{"compound": "PrPdCd", "space_group": "P-62m", "method": "r²SCAN", "volume [Å³ per atom]": 23.3, "observed": "volume 22.76 Å³/atom (diffraction)"}
{"compound": "CaMg26Se27", "space_group": "Fm-3m, cubic", "method": "r2SCANh", "theoretical band gap [eV]": 3.09}
{"compound": "Tl2TiO3", "space_group": "Pnma, orthorhombic", "method": "r²SCAN", "density [g/cm³]": 8.52, "energy above competing phases [meV/atom]": 84, "cohesive energy [eV/atom]": 4.89}
{"compound": "AgCdAsO4", "space_group": "Fdd2, orthorhombic", "method": "r²SCAN", "formation energy [eV per atom]": -1.19}